{"compound": "MgSc", "space_group": "R3̄m, #166", "method": "PBEsol", "lattice constant a [Å]": 3.225, "lattice constant c [Å]": 15.53, "density [g/cm³]": 2.467, "mean distance to the nearest neighbour [Å]": 3.188, "shortest distance from Sc to another atom [Å]": 3.188}
{"compound": "Hf₂S₃Se", "space_group": "P3m1, #156", "method": "PBE+D3(BJ)", "lattice constant a [Å]": 3.628, "lattice constant c [Å]": 11.68, "density [g/cm³]": 6.637, "mean distance to the nearest neighbour [Å]": 2.557}
{"compound": "AlBNSb", "space_group": "Cm, #8", "method": "r2SCAN", "lattice constant a [Å]": 16.79, "lattice constant b [Å]": 3.120, "lattice constant c [Å]": 4.852, "density [g/cm³]": 4.561, "mean distance to the nearest neighbour [Å]": 1.866, "β of the conventional cell [°]": 95.85}
{"compound": "SnPbSTe", "space_group": "Pmn2₁, #31", "method": "rev-vdW-DF2", "lattice constant a [Å]": 4.331, "lattice constant b [Å]": 12.01, "lattice constant c [Å]": 4.545, "density [g/cm³]": 6.823, "mean distance to the nearest neighbour [Å]": 2.834, "shortest distance from Pb to its first shell of neighbours [Å]": 2.702}
{"compound": "RuB₄", "space_group": "Pnnm, #58", "system": "-1.2% [100] uniaxial strain", "method": "PBE", "lattice constant a [Å]": 4.700, "lattice constant b [Å]": 5.549, "lattice constant c [Å]": 3.149, "density [g/cm³]": 5.835, "mean distance to the nearest neighbour [Å]": 1.801, "shortest distance from B to its first shell of neighbours [Å]": 1.725}
{"compound": "cubic perovskite CsCaBr3", "space_group": "Pm-3m", "system": "at 6 GPa", "measured": "CsCaBr3 (Pm-3m): density = 3.72 g/cm³ (Eu2+-doped); CsCaBr3 (Pm-3m) at ambient pressure: a = 5.69 Å", "method": "r2SCAN", "lattice constant a [Å]": 5.387, "density [g/cm³]": 4.385, "mean distance to the nearest neighbour [Å]": 2.916, "shortest distance from Br to its first shell of neighbours [Å]": 2.693, "longest distance from Br to its first shell of neighbours [Å]": 2.693, "change in volume [%]": -16.15}
{"compound": "B₆AlSb₇", "space_group": "Cm, #8", "system": "-2.4% [100] uniaxial strain", "method": "PBE", "lattice constant a [Å]": 16.36, "lattice constant b [Å]": 3.837, "lattice constant c [Å]": 9.399, "density [g/cm³]": 5.702, "mean distance to the nearest neighbour [Å]": 2.307, "shortest distance from Sb to its first shell of neighbours [Å]": 2.283}
{"compound": "WMoS3Te", "space_group": "P3m1", "method": "PBE+D3(BJ)", "lattice constant a [Å]": 3.232, "lattice constant c [Å]": 12.45, "density [g/cm³]": 7.423, "mean distance to the nearest neighbour [Å]": 2.462}
{"compound": "HfWTi₂O₈", "space_group": "P4̄m2, #115", "system": "(110)-plane biaxial strain: +1%", "method": "PBE", "lattice constant a [Å]": 3.925, "lattice constant c [Å]": 9.894, "density [g/cm³]": 6.387, "mean distance to the nearest neighbour [Å]": 1.986, "shortest distance from Hf to its first shell of neighbours [Å]": 2.034, "longest distance from Hf to its first shell of neighbours [Å]": 2.146}
{"compound": "Sr₂ZrTiO₆", "space_group": "Fm3̄m, #225", "method": "r2SCAN", "lattice constant a [Å]": 8.058, "density [g/cm³]": 5.209, "mean distance to the nearest neighbour [Å]": 2.146, "shortest distance from O to its first shell of neighbours [Å]": 1.956, "longest distance from O to its first shell of neighbours [Å]": 2.073}
{"compound": "bcc Bi", "measured": "Bi (R-3m): density = 9750 kg/m³, or 9.75 g/cm³ (at STP)", "method": "PBE", "lattice constant a [Å]": 3.982, "density [g/cm³]": 10.99, "mean distance to the nearest neighbour [Å]": 3.449}
{"compound": "YBi₂O₄Cl", "space_group": "P4/mmm, #123", "system": "+1.5% [001] uniaxial strain", "measured": "unstrained YBi2O4Cl (P4/mmm): a = 3.849, c = 8.885 Å (powder X-ray diffraction)", "method": "PBE", "lattice constant a [Å]": 3.890, "lattice constant c [Å]": 9.221, "density [g/cm³]": 7.216, "mean distance to the nearest neighbour [Å]": 2.419, "shortest distance from Bi to its first shell of neighbours [Å]": 2.251, "longest distance from Bi to its first shell of neighbours [Å]": 2.251}
{"compound": "Sc₄Mn₃Fe₅", "space_group": "P6₃/mmc, #194", "method": "PBE", "lattice constant a [Å]": 4.879, "lattice constant c [Å]": 16.26}
{"compound": "MnCo₂Pd", "space_group": "P4mm, #99", "system": "+1% [110] uniaxial strain", "method": "PBE", "lattice constant a [Å]": 2.760, "lattice constant c [Å]": 6.787, "density [g/cm³]": 8.970, "mean distance to the nearest neighbour [Å]": 2.502, "shortest distance from Pd to its first shell of neighbours [Å]": 2.675, "longest distance from Pd to its first shell of neighbours [Å]": 2.760}
{"compound": "Fe2Pt3Ni3", "space_group": "Cmmm", "system": "at 20 GPa", "method": "PBE", "lattice constant a [Å]": 7.401, "lattice constant b [Å]": 7.428, "lattice constant c [Å]": 3.533, "density [g/cm³]": 14.93, "mean distance to the nearest neighbour [Å]": 2.528, "shortest distance from Ni to its first shell of neighbours [Å]": 2.492}
{"compound": "BaSrZr2O6", "space_group": "P4/mmm", "system": "-1.5% biaxial strain in the (001) plane", "method": "LDA", "lattice constant a [Å]": 4.050, "lattice constant c [Å]": 8.282, "density [g/cm³]": 6.154, "mean distance to the nearest neighbour [Å]": 2.201, "shortest distance from Zr to its first shell of neighbours [Å]": 2.025, "longest distance from Zr to its first shell of neighbours [Å]": 2.100}
{"compound": "HfNb2TiO8", "space_group": "Cmm2", "system": "+1.5% uniaxial strain along [001]", "method": "PBEsol", "lattice constant a [Å]": 6.694, "lattice constant b [Å]": 6.707, "lattice constant c [Å]": 6.217, "density [g/cm³]": 6.426, "mean distance to the nearest neighbour [Å]": 2.016, "shortest distance from Hf to its first shell of neighbours [Å]": 2.068}
{"compound": "Ti₂Nb₃CN₄", "space_group": "Immm, #71", "system": "(010)-plane biaxial strain: -1.2%", "method": "PBEsol", "lattice constant a [Å]": 3.012, "lattice constant b [Å]": 4.339, "lattice constant c [Å]": 15.21, "density [g/cm³]": 7.391, "mean distance to the nearest neighbour [Å]": 2.132, "shortest distance from N to its first shell of neighbours [Å]": 2.110}
{"compound": "In₂Al₃As₅", "space_group": "R3m, #160", "system": "(0001)-plane biaxial strain: -4.5%", "method": "PBEsol", "lattice constant a [Å]": 3.945, "lattice constant c [Å]": 52.01, "density [g/cm³]": 4.870, "mean distance to the nearest neighbour [Å]": 2.453, "shortest distance from As to its first shell of neighbours [Å]": 2.430, "longest distance from As to its first shell of neighbours [Å]": 2.613}
{"compound": "TiGa₃N₄", "space_group": "Pm3̄m, #221", "method": "PBE", "lattice constant a [Å]": 4.302, "density [g/cm³]": 6.531, "mean distance to the nearest neighbour [Å]": 2.151}
{"compound": "CoNiSi₄", "space_group": "R3̄m, #166", "system": "-1.6% [0001] uniaxial strain", "method": "PBE", "lattice constant a [Å]": 3.818, "lattice constant c [Å]": 36.81, "density [g/cm³]": 4.931, "mean distance to the nearest neighbour [Å]": 2.291, "shortest distance from Co to its first shell of neighbours [Å]": 2.246, "longest distance from Co to its first shell of neighbours [Å]": 2.339}
{"compound": "Fe₅Co₄Ni", "space_group": "Cmmm, #65", "system": "(001)-plane biaxial strain: +2.4%", "method": "PBEsol", "lattice constant a [Å]": 4.035, "lattice constant b [Å]": 20.15, "lattice constant c [Å]": 2.731, "density [g/cm³]": 8.581, "mean distance to the nearest neighbour [Å]": 2.429, "shortest distance from Fe to its first shell of neighbours [Å]": 2.426}
{"compound": "R-phase BiFeO₃", "system": "pressure: 10 GPa", "measured": "BiFeO3 (R3c) at ambient pressure: a = 5.58, c = 13.872 Å (295 K, diffraction); BiFeO3 (perovskite, R3c) at ambient pressure: density = 8.331 g/cm³ (from unit-cell volume)", "method": "PBE", "lattice constant a [Å]": 5.523, "lattice constant c [Å]": 13.33, "density [g/cm³]": 8.848, "mean distance to the nearest neighbour [Å]": 2.013, "shortest distance from O to its first shell of neighbours [Å]": 1.931, "longest distance from O to its first shell of neighbours [Å]": 2.396}
{"compound": "MgAg₂SiS₄", "space_group": "I4̄, #82", "system": "(001)-plane biaxial strain: +4.5%", "method": "PBEsol", "lattice constant a [Å]": 5.858, "lattice constant c [Å]": 10.00, "density [g/cm³]": 3.835, "mean distance to the nearest neighbour [Å]": 2.289, "shortest distance from Mg to its first shell of neighbours [Å]": 2.451, "longest distance from Mg to its first shell of neighbours [Å]": 2.451}